At the LDA level, CdZn$_3$Se$_4$ in P-43m, cubic shows a calculated band gap of 0.78 eV. In the lab, CdZn3Se4 (alloy, F-43m) shows a band gap of 2.46 eV (film, 15 K, photoluminescence).